DFT results

Within WC+SOC, a sheet of YTeI (on the lattice of BiTeI) is found to have a calculated band gap of 1.72 eV.
In₃GaO₆ [R3] was studied in HSE06@PBE, where its calculated band gap equals 2.59 eV.
Pb₅Ge₃O₈ [Cm] (biaxial ε_∥ = -2%, (010) plane) was studied in HSE06@PBE, where its calculated band gap equals 1.69 eV.
Within PBE, a two-dimensional crystal of CrAsS₄ (biaxial strain ε_∥ = +2.25%) (remark: not the ground state) is found to have a calculated band gap of 0.38 eV.
Zr₆TiGeO₁₆ [C2] (-3.6% (001) biaxial strain, out-of-plane dimension fixed) was studied in r²SCAN, where its calculated band gap equals 4.08 eV.
Experimentally, unstrained Ta2O5 (phase not stated) has a band gap of 4.0 eV. Ta2O5 [Cmmm] (+2% biaxial strain in the (100) plane) was studied in GW (G0W0 from PBE), where its calculated band gap equals 3.33 eV.
As measured, PbHfO3 (perovskite, Pbam) has a band gap of 3.4 eV (optical measurement). Within PBE0, cubic lead hafnate [Pm3̄m] is found to have a calculated band gap of 4.21 eV.
As measured, Sn (α (gray tin)) has a band gap of 0.0 eV. simple cubic tin was studied in PBE+D2, where its calculated band gap equals 0.00 eV.
Within PBE, Ni₃AgAl₄ [Cmmm] (biaxial ε_∥ = -1.5%, (001) plane) is found to have a calculated band gap of 0.00 eV.
Within GW (G0W0 from PBE), PbSiS₄ [I4̄] is found to have a calculated band gap of 1.54 eV.
vacancy-ordered double perovskite Cs₂PdI₆ (uniaxial [110] strain of -1%) was studied in PBEsol, where its calculated band gap equals 0.00 eV.
Within LDA, In₂NP [R3m] is found to have a calculated band gap of 0.00 eV.